## KBiO$_2$ in #166, fixed RbBiO$_2$ cell
PBE0@PBE results
computed smallest direct gap: 3.550 eV

## CaAl2HfO6 in R32
r2SCAN meta-GGA results
computed smallest direct gap: 4.534 eV

## NaSb in P21/c, -1.5% uniaxial strain along [100]
DFT (PBE) results
lattice constant a: 6.695 Å
lattice constant b: 6.432 Å
lattice constant c: 12.52 Å
density: 3.974 g/cm³
mean distance to the nearest neighbour: 3.071 Å
shortest distance from Sb to its first shell of neighbours: 2.894 Å
lab value: NaSb (P21/c): a = 6.8, b = 6.34, c = 12.48 Å (experimental cell quoted from Crystal Structures 1, on the paper's own axes); unstrained NaSb (monoclinic, P21/c): density = 4.03 g/cm³ (calculated density)

## Zn$_2$NCl in #156, (0001) biaxial strain, ε$_∥$ = +3%, ε$_⊥$ = 0
SevenNet-0+D3(BJ) (machine-learned potential) results
energy relative to the unstrained cell: 18.50 meV/atom
mean in-plane stress, positive in tension: 5.422 GPa